* Li3Cd2In3 intermetallic (#71): DFT (r2SCAN) calculated bandgap energy 0.00 eV
* Sr2GeSe4 (#40): a fit to the RPA's screening (on r2SCAN's bands) screening wave vector 1.20 Å⁻¹
* Y6Tl2C (Fm-3m): r2SCAN, with independent particles k (film, λ = 365 nm) 1.92, Re(ñ) of the film at 365 nm 2.46
* zinc-blende BeTe: hybrid DFT (HSE06) calculated bandgap energy 2.66 eV [lab value: band gap = 2.7 eV (zincblende)]
* B1 NdSe: r2SCAN+rVV10 ρ_calc 7.02 g/cm3, signed distance to the hull of all other phases (positive above) -72 meV atom⁻¹, DOS(EF) 0.49 per eV per atom
* RuTeSe (P213): hybrid DFT (HSE06) calculated bandgap energy 1.15 eV
* InZnAsSe (#160): HSE06 with spin-orbit coupling where it matters, at 300 K hole density-of-states effective mass (HSE06) 0.35 m_e
* Zr2MoIn intermetallic (#123): DFT (r2SCAN) r2SCAN electron-phonon resistivity at room temperature in the lowest-resistivity direction, including any SOC correction 30.25 uOhm cm
* Bi2MgO6 (P-31m): DFT (r2SCAN) κL along the highest-κ direction at room temperature (r2SCAN, BTE) 7.75 W/(m K)
* Mn3Fe4V6O24 (P-1): r2SCAN+U+rVV10 ΔHf -2.14 eV per atom
* HgCuAgGeS4 (#82): r2SCAN+rVV10 cell volume per atom 21.1 Å^3/atom
* LaAgIn5 intermetallic (#123): DFT-PBEsol cell volume per atom 24.9 Å^3/atom
* cubic CdO2 (#205), temperature: 300, mass of: O, mass: 8.0: Boltzmann equation in r2SCAN, with O's mass set to 8 r2SCAN Boltzmann-transport lattice thermal conductivity κ_lat at room temperature, averaged over x, y and z, with the mass of one element artificially changed 12.95 W/(m K), largest principal value of the r2SCAN BTE lattice thermal conductivity tensor at room temperature with the mass of one element artificially altered 12.95 W/(m K), minimum over directions of the lattice thermal conductivity κl at room temperature from r2SCAN Boltzmann transport with mass substitution on one element 12.95 W/(m K), lattice thermal conductivity anisotropy κ_max/κ_min at room temperature with one element's mass changed (BTE, r2SCAN) 1.00, orientationally averaged lattice thermal conductivity κl at room temperature with monoisotopic elements and mass substitution on one species (Peierls–Boltzmann equation, r2SCAN) 13.32 W/(m K), mean fractional linewidth ⟨Γ/ω⟩ at room temperature from the phonon BTE (r2SCAN, one element assigned a different mass) 2.21 %
* CaNi2F6 (calcium nickel fluoride) (#162): Boltzmann equation in r2SCAN+U (remark: without scattering by spins) r2SCAN+U anisotropy ratio (max/min) of the lattice thermal conductivity at room temperature 1.54, lattice thermal conductivity along the least conductive direction at room temperature (r2SCAN+U) 5.74 W/(m K), r2SCAN+U BTE lattice thermal conductivity κ_lat at room temperature, averaged over x, y and z 7.80 W/(m K)
* Mg6Au (Cmcm), (112) surface: DFT (r2SCAN) work function Φ 3.59 eV
* beta-ZrBaF6: r2SCAN+rVV10 cell volume per atom 14.6 Å^3/atom [lab value: volume = 15.02 Å³/atom (293 K, diffraction)]
* ZnTa2O6 (P42/mnm): hybrid DFT (HSE06) calculated bandgap energy 4.51 eV [lab value: ZnTa2O6 (Pbcn): band gap = 4.36 eV]
* AuBi2 intermetallic (#205): DFT (r2SCAN) lowest principal value of ρe-ph at room temperature from the r2SCAN functional 29.74 uOhm cm, resistivity anisotropy ρ_max/ρ_min (r2SCAN) 1.00, electrical resistivity due to phonon scattering at 77 K, calculated with Ziman's formula and the r2SCAN functional 6.98 uOhm cm, phonon-limited (1/ρ)(dρ/dT) at room temperature from r2SCAN 0.338 % per K, Drude momentum relaxation time at room temperature calculated with r²SCAN 7.0 fs, r2SCAN plasma frequency 4.85 eV
* LaPt2Si2 (P4/nmm): DFT (r2SCAN) bulk modulus K 152 GPa
* Mn2GaGe (manganese gallium germanide) (#4), (10-2) face: DFT (r2SCAN) surface energy 1.07 J/m²
* Sc3MgAu4 intermetallic (#166), (12-38) face: DFT (r2SCAN) surface energy 1.30 J/m²
* GeTe2 (I-42d): DFT (r2SCAN) ρ_calc 5.04 g/cm3, signed distance to the hull of all other phases (positive above) 8 meV atom⁻¹, cohesive energy per atom 2.85 eV per atom
* ScPt2In2 intermetallic (#164), (01-11) face: r2SCAN+rVV10 work function Φ 4.24 eV
* Zr5Al3 intermetallic (#140): DFT (r2SCAN) (remark: the magnetic order is undecided) net magnetic moment μ 0.32 μ_B/atom